Calculated properties

We ran r2SCAN on sodium diselenide (P6_3/mmc, #194) and found that its formation energy per atom is -1.0 eV atom⁻¹. In the lab, it shows a formation enthalpy of -193.9 kJ/mol (reaction calorimetry in liquid ammonia).

When CdSnSSe (R-3m) is calculated with PBEsol, the arithmetic mean of the Voigt and Reuss shear moduli is 25.19 GPa, the Hill Young's modulus EH is 67.13 GPa, the single-crystal elastic constant C11 is 102.4 GPa, the single-crystal elastic constant C12 is 51.56 GPa, the single-crystal elastic constant C13 is 52.11 GPa and the single-crystal elastic constant C33 is 87.10 GPa.

We ran PET-OMat-S (machine-learned potential) on ScPd5Al4 (P4/mmm) and found that its single-crystal elastic constant C44 is 66.60 GPa, its VRH Poisson's ratio is 0.349, its longitudinal acoustic velocity (polycrystalline average) is 5.153 km s⁻¹, its transverse sound velocity vt of the polycrystalline aggregate is 2.481 km s⁻¹ and its θD from elastic constants is 334.9 K.

When Cu2TeBr6 (R-3, #148) (+1.2% uniaxial strain along [1-100]) is calculated with r2SCAN+D3(BJ) (remark: without LO-TO splitting), the highest optical phonon frequency at Γ is 206 1/cm.